crystal & symmetry & case & experiment & method & remark & volume [Å3/atom] \\
\hline
orthorhombic YAg intermetallic & No. 63 & - & YAg (Pm-3m): volume = 23.70 Å³/atom (diffraction) & AM05 & - & 23.8 \\
tetragonal ordered LaW$_2$Si$_{1.5}$Ge$_{0.5}$C & No. 107 & - & - & r2SCAN+SOC & - & 16.5 \\
rhombohedral caesium lead bromide & No. 167 & - & CsPbBr3 (Pnma): volume = 39.83 Å³/atom (diffraction) & MACE-MPA-0+D3(BJ) (machine-learned potential) & - & 40.7 \\
tetragonal scandium manganese silicide ScMn$_2$Si$_2$ & No. 139 & - & - & HSE06 & doubtful & 16.7 \\
hexagonal Zr$_3$PtNi$_2$Zn$_3$ intermetallic & No. 189 & - & - & PBEsol & - & 15.8 \\
triclinic TaNbW$_2$BC & No. 1 & - & - & r2SCAN & - & 13.4 \\
W5Mo3 & P4/mmm & - & - & optB86b-vdW & - & 15.7 \\
ScPtCu2 & P4/mmm & at 10 GPa & - & r2SCAN & - & 13.8 \\